Calculated properties

compound & symmetry & experiment & theory & V(300 K) from an ML potential including phonons [Å³ per atom] \\
\hline
PrAgSb$_2$ & P4/nmm & - & a learned potential, at 300 K with vibrations, on a structure that the potential relaxed and DFT didn't & 25.19 \\
CaGeN2 & Pna21 & - & a learned potential, at 300 K with vibrations, on a structure that the potential relaxed and DFT didn't & 13.52 \\
LuNiAs & P-62m & - & a learned potential, at 300 K with vibrations, on a structure that the potential relaxed and DFT didn't & 16.64 \\
Mo2ZnB2 & Pmmn & - & a learned potential, at 300 K with vibrations, on a structure that the potential relaxed and DFT didn't & 11.17 \\
Li$_3$NiCoO$_5$ & C2/m & - & a learned potential, at 300 K with vibrations, on a structure that the potential relaxed and DFT didn't & 8.02 \\
PrPdCd$_2$Zn$_2$ & Amm2 & - & a learned potential, at 300 K with vibrations, on a structure that the potential relaxed and DFT didn't & 19.94 \\
Y2Zn17 & R-3m & volume = 16.07 Å³/atom (diffraction) & a learned potential, at 300 K with vibrations, on a structure that the potential relaxed and DFT didn't & 16.08 \\
Li$_4$ZnP$_2$ & R-3m & - & a learned potential, at 300 K with vibrations, on a structure that the potential relaxed and DFT didn't & 14.58 \\
BaAu$_4$Ge$_{12}$ & Im-3 & - & a learned potential, at 300 K with vibrations, on a structure that the potential relaxed and DFT didn't & 20.09 \\
CaWO4 & P2/c & CaWO4 (I41/a): volume = 13.02 Å³/atom (298 K, diffraction) & a learned potential, at 300 K with vibrations, on a structure that the potential relaxed and DFT didn't & 12.76 \\
GdNi$_4$B$_4$ & P4$_2$/n & - & a learned potential, at 300 K with vibrations, on a structure that the potential relaxed and DFT didn't & 10.56 \\
YbLuNi$_2$ & Fm-3m & - & a learned potential, at 300 K with vibrations, on a structure that the potential relaxed and DFT didn't & 17.96 \\